Calculated properties

Formula & Space group & System & measured & Method & Result \\
\hline
LaBiMgSiO6 & P21 & - & - & hybrid DFT (HSE06) & mean atomic volume 11.1 Å^3/atom \\
La$_2$N$_3$NbO$_3$Ti & P2$_1$ & - & - & r2SCAN with the gap of HSE06, with independent particles & highest principal refractive index n$_{max}$ (633 nm) 3.05 \\
Ca3MgB8O16 & P21 & - & - & DFT (r2SCAN) & E$_f$ -2.87 eV per atom \\
O$_7$Pt$_2$Y$_2$ & Fd$\bar{3}$m & - & - & DFT (r2SCAN) & mean linear thermal expansion coefficient at room temperature within the full quasi-harmonic approximation (r2SCAN) 6.1 ×10⁻⁶ K⁻¹; proportion of the positive part of the thermal expansion coefficient α at room temperature cancelled by phonons with Grüneisen parameter γ < 0, from the r2SCAN functional 0.00 %; phonon thermal conductivity divided by linear expansion coefficient at room temperature from r2SCAN 3.44 MW/m \\
2H-cuprous ferrite & P6$_3$/mmc & - & volume = 11.42 Å³/atom (diffraction) & r2SCAN+U & mean atomic volume 11.4 Å^3/atom \\
Bi$_6$S$_4$Sr & R$\bar{3}$m & - & - & Meep, on r2SCAN & wire-grid extinction ratio (ER) at λ = 365 nm 48.0 dB; 365 nm transmittance as a wire-grid polarizer 60 % \\
Rh$_5$S$_8$Tl & P$\bar{1}$ & temperature: 300 & - & DFT (r2SCAN) & lattice contribution to the c-axis thermal conductivity at room temperature from Boltzmann transport theory at the r2SCAN level 1.27 W m⁻¹ K⁻¹ \\
Ca4MgNi & F-43m & - & - & revTPSS & total magnetic moment per atom 0.00 μB per atom \\